First-principles data

We ran SevenNet-0 (machine-learned potential) on C2GaInMn6 (P4/mmm) and found that its formation enthalpy is -0.11 eV atom⁻¹.

We ran MACE-MPA-0 (machine-learned potential) on NaCl-type NPa and found that its formation enthalpy is -1.72 eV atom⁻¹.

We ran RPBE on MoPt4RuSi6 (Pm) (remark: doubtful: it includes the strain energy of another functional's geometry) and found that its formation enthalpy is -0.55 eV atom⁻¹.

We ran SCAN on Nb3W3PtAl (R3) (remark: doubtful: it includes the strain energy of another functional's geometry) and found that its formation enthalpy is -0.23 eV atom⁻¹.

When AgAu (R-3m) (initial space group R-3m) is calculated with DFT (PBE), the formation enthalpy is -0.03 eV atom⁻¹. When Ag0.5Au0.5 (alloy, Fm-3m) is measured, the formation enthalpy is -0.95 kcal/mol, or -0.0412 eV/atom (solid solution).

When ScAl2B5P8 (Cm) is calculated with r2SCAN meta-GGA, the formation enthalpy is -0.27 eV atom⁻¹.

We ran BLYP on Ge3HfSrZn6 (P-6) and found that its formation enthalpy is -0.23 eV atom⁻¹.

We ran AM05 on β-N4Si3 (P63 starting geometry) (remark: doubtful: it includes the strain energy of another functional's geometry) and found that its formation enthalpy is -1.15 eV atom⁻¹. As measured, it has a formation enthalpy of -828 kJ/mol (powder, 298.15 K, fluorine combustion calorimetry).

When HgSc2S4 (P-42m) is calculated with DFT (PBE), the formation enthalpy is -1.21 eV atom⁻¹.

When rock-salt CSi is calculated with rSCAN (remark: doubtful: it includes the strain energy of another functional's geometry), the formation enthalpy is 0.47 eV atom⁻¹. Experiment gives CSi (phase not stated) a formation enthalpy of -66.2 kJ/mol (298 K).

We ran DFT (PBEsol) on BeHg2STe2 (Imm2) and found that its formation enthalpy is -0.20 eV atom⁻¹.

We ran RPBE on AuCl4Sc (C2/m) (remark: doubtful: it includes the strain energy of another functional's geometry) and found that its formation enthalpy is -1.34 eV atom⁻¹.

When CuS2Sb (R3m) is calculated with DFT (PBE), the formation enthalpy is -0.02 eV atom⁻¹. When CuS2Sb (Pnma) is measured, the formation enthalpy is -127 kJ/mol (at 298 K, by electromotive force measurements).

We ran PET-OMat-S (machine-learned potential) on Lu2MgSe4 (Fd-3m) and found that its formation enthalpy is -1.68 eV atom⁻¹.

When Fe4Nb5Si4 (I4/m) is calculated with DFT (PBE), the formation enthalpy is -0.58 eV atom⁻¹.

When GeZn2PAs (P4mm) is calculated with DFT (PBE), the formation enthalpy is 0.10 eV atom⁻¹.